Computed values

| crystal | space group | case | method | remark | calculated band-gap energy [eV] | observed |
|---|---|---|---|---|---|---|
| W3MoTe8 | P-6m2 | - | hybrid DFT (HSE06) | - | 1.21 | - |
| MgYAu2 | No. 194 | - | r2SCAN+SOC | - | 0.00 | - |
| TaHfSi2P2 | P4mm | - | hybrid DFT (HSE06) | - | 0.00 | - |
| LiYCu4 | No. 216 | - | DFT (r2SCAN) | - | 0.00 | - |
| CdScSe2 | No. 166 | - | DFT-PBEsol | - | 0.00 | - |
| CaZrF6 | No. 148 | - | MGGAC | - | 7.87 | - |
| MgIn2Sc3Cu6 | No. 71 | - | HSE12s | - | 0.00 | - |
| Y2H2SeS3 | No. 6 | -0.75% uniaxial strain along [010] | DD-r2SCANH | - | 3.54 | - |
| HfSnO4 | No. 65 | -3% biaxial strain in the (001) plane | DD-r2SCANH | - | 5.31 | - |
| GaAl2P3 | No. 44 | at 8 GPa | DFT-PBEsol | - | 1.28 | - |
| Cd4PbSTe4 | R3m | - | hybrid DFT (HSE06) | - | 1.19 | - |
| zinc-blende MgTe | - | +1.6% biaxial strain in the (001) plane | vdW-DF-cx | - | 2.34 | unstrained MgTe (F-43m): band gap = 3.6 eV |
| Ti2Pd3Ag | No. 99 | - | DFT (LDA) | - | 0.00 | - |
| Sr2IrCd | No. 8 | +0.75% biaxial strain in the (001) plane | DFT (r2SCAN) | - | 0.00 | - |
| Mo2SSe2Te | No. 160 | - | LC-ωPBE | - | 4.21 | - |
| RbAsCl4 | No. 5 | - | DD-RSH-CAM | - | 5.83 | - |
| RuAu3 | No. 65 | on the lattice of RuRh3 | hybrid DFT (HSE06) | - | 0.00 | - |
| Cd2Sn2As2BiSb | C2 | -1.2% uniaxial strain along [100] | DFT (r2SCAN) | - | 0.00 | - |
| SrCaBr2 | No. 166 | +3% uniaxial strain along [1-100] | vdW-DF2 | - | 0.00 | - |
| BiGaO3 | No. 8 | at 12 GPa | HISS | doubtful: the cell may not be fully relaxed | 3.49 | - |
| Na4LiI5 | No. 166 | - | r2SCAN+SOC | - | 4.19 | - |
| Sc2HfCu | No. 123 | -1% uniaxial strain along [001] | hybrid DFT (HSE06) | - | 0.00 | - |
| Ge2C3 | No. 119 | - | hybrid DFT (HSE06) | - | 1.91 | - |
| Ge3Si | No. 160 | +2% biaxial strain in the (0001) plane, other dimensions held | GW (G0W0 from HSE06) | - | 0.87 | - |